Calculated properties

Crystal & Symmetry & Method & Theoretical band gap with spin-orbit coupling [eV] & experiment \\
\hline
TlPt$_5$As & No. 123 & DFT-HSE06 & 0.00 & - \\
Au$_{14}$PdAs & No. 38 & DFT-r2SCAN & 0.00 & - \\
AlZn$_4$Pt$_5$ & No. 123 & DFT-r2SCAN & 0.00 & - \\
PdAgTe & No. 216 & DFT-r2SCAN & 0.00 & - \\
Tl2CeU2Se6 & C2/m & r2SCAN+rVV10 & 0.00 & - \\
IrFeCsO$_6$ & No. 149 & r2SCAN+U & 0.00 & - \\
Y2ZnBi4 & P-4m2 & r2SCAN+rVV10 & 0.00 & - \\
Au$_6$Sr$_2$Si & No. 225 & DFT-r2SCAN & 0.00 & - \\
ScY$_3$Rb$_4$S$_8$ & No. 166 & DFT-HSE06 & 3.04 & - \\
AuMg$_4$Sc$_5$ & No. 123 & DFT-r2SCAN & 0.00 & - \\
SrIrO3 & C2/c & DFT-HSE06 & 0.00 & SrIrO3 (Pnma): band gap 0 eV (a metal, no gap) \\
Mo$_4$W$_4$V & No. 69 & DFT-r2SCAN & 0.00 & - \\